formula	space group	system	theory	remark	result	observed
PtOS	P3m1	-	rVV10	-	Hill-averaged shear modulus GH 47.58 GPa; E_Hill 119.1 GPa; elastic stiffness coefficient c11 247.0 GPa; elastic stiffness coefficient c12 75.49 GPa; elastic stiffness coefficient c13 40.33 GPa; elastic stiffness coefficient c33 67.70 GPa	-
BiSb₃Te₆	-	atomically thin sheet	DFT (r2SCAN)	-	CBM depth below vacuum 4.3 eV	-
ScAlO₃	R3c	(112̄0) surface, 7.6 Å film	RPBE	-	ionization potential 6.4 eV	-
TaNbAsP	Imm2	(010) surface, 6.8 Å film	rev-vdW-DF2	-	WF 4.9 eV	-
Ge3N4	I-43d	C substituting for N, 1 in 16	optB88-vdW	doubtful: it includes the strain energy of another functional's geometry	substitution energy 2.3 eV	-
2H-SnS2	P-3m1	sheet, 2 layers	hybrid DFT (HSE06)	-	calculated Eg 2.3 eV	SnS2 (P-3m1): band gap = 2.27 eV (monolayer)
TaTi3Si4	Pmmm	neutral Si vacancy (site 1 of 2), 32-atom cell, from the pure elements	PET-OMAD-S (machine-learned potential)	-	formation energy E_f 2.1 eV	-
3R-MoS2	R3m	sheet, 3 layers	DFT (LDA)	doubtful	ionization potential 5.4 eV	MoS2 (2H monolayer, P63/mmc): ionisation energy = 6.02 eV (monolayer, UPS)
CuSnO2	P4mm	-	DFT (LDA)	doubtful: it relaxed to a cell whose proportions differ from the given one's by over 8%	volume 13 Å³ per atom	-
cuprostibite (Cu₂Sb)	-	(100) surface, 4.0 Å film	DFT (PBE)	-	WF 4.8 eV	-
HfTa₂O₆	P3̄m1	(101̄0) surface, 6.3 Å film	RPBE	-	ionization potential 4.3 eV	-
L12 PdAu₃	Pm3̄m	neutral B interstitial (Bᵢ), 32-atom cell	DFT (PBE)	-	density of states within about 0.4 eV of the Fermi energy 0.315 states/eV per atom	-
Sc₂Nb₂BC	Cm	Hf substituting for Sc (Hf_Sc) (site 3 of 3), 12.5% Hf	DFT (PBE)	-	density of states within about 0.4 eV of the Fermi energy 0.594 states/eV per atom	-
SnSTe	-	sheet	DFT (LDA)	-	WF 5.0 eV	-
NbWS₄	Pmmn	neutral antisite W on the Nb sublattice (W_Nb), 24-atom cell	PBE+D3(BJ)	-	average outward relaxation of the first-neighbor shell around the defect -0.035 angstrom; maximum host-atom displacement 0.038 angstrom	-
VO₂(R)	-	(100) surface, 4.5 Å film	DFT (PBE)	-	net magnetic moment μ 0.3 μB/atom	-
rutile MoO₂	P4₂/mnm	(100) surface, 11.7 Å film	DFT (PBE)	-	density of states within about 0.2 eV of the Fermi energy 0.384 states/eV per atom; spin polarisation near the Fermi level 29.40 %; max. atomic spin moment ms 1.832 μ_B	-
LaLuO₃	P3m1	(112̄0) surface, 3.8 Å film	hybrid DFT (HSE06)	-	CBM depth below vacuum 1.4 eV	-
tetragonal Bi₂Pd	-	Sb substituting for Bi (Sb_Bi), under -1.2% of biaxial strain in the (001) plane, 1 in 18	r2SCAN+D3(BJ)-ATM	-	substitution energy 0.0 eV	-
rock-salt LiBr	-	(001) surface, 13.5 Å film	SCAN	-	CBM depth below vacuum 1.1 eV	-
Mg₄SeTe₃	Cm	neutral Se monovacancy (V_Se), 32-atom cell	HSE06@PBE	-	calculated electronic gap between occupied and empty levels 1.824 eV	-
AlBSb₂	R3m	neutral Sb monovacancy (V_Sb) (next to 3 Al and 1 B), 28-atom cell, from the pure elements	DFT (r2SCAN)	-	formation energy E_f 1.6 eV	-
WMo3S5Se3	Pm	-	DFT (r2SCAN)	doubtful: it includes the strain energy of another functional's geometry	heat of formation -0.9 eV atom⁻¹	-
Pt₂Se₃Te	-	neutral antisite Te on the Pt sublattice (Te_Pt) (next to 3 Se and 3 Te) in a sheet, 24-atom cell, from the pure elements	DFT (PBE)	-	formation energy E_f 1.5 eV	-
CuP2	P21/c	-	mBJ	-	calculated largest energy gap near the Fermi level 1.156 eV; calculated electronic gap between occupied and empty levels 1.156 eV	band gap = 1.51 eV (optical absorption edge at room temperature)
Au	-	-	DFT (PBE)	-	volume 18 Å³ per atom	volume = 16.88 Å³/atom (293 K, diffraction)
WMo	Cmmm	-	DFT (r2SCAN)	-	volume 16 Å³ per atom	-
wurtzite GaSb	P63mc	(10-10) surface, 11.2 Å film	DFT (PBEsol)	-	ionization potential 4.5 eV	GaSb (F-43m): ionisation energy = 4.76 eV
VPtSe₂Te₂	Cm	atomically thin sheet, 1 layer	PBE+D3(BJ)	-	net magnetic moment μ 0.1 μB/atom	-
tetragonal ZrO₂	-	(100) surface, 5.3 Å film	DFT (PBE)	-	calculated minimum direct band gap 2.508 eV	ZrO2 (tetragonal, P42/nmc): smallest direct gap = 5.87 eV (film, nanostructure, 5 nm layers in Al2O3 nanolaminate, Al2O3 absorption subtracted, optical transmission and reflection)
Si5C	I-4m2	(100) surface, 7.1 Å film, hydrogen-capped	DFT (r2SCAN)	-	CBM depth below vacuum 3.9 eV	-
CaAg	Cmcm	(010) surface, 22.8 Å film	PW91	doubtful: it includes the strain energy of another functional's geometry	γ_surf 0.6 J/m2	-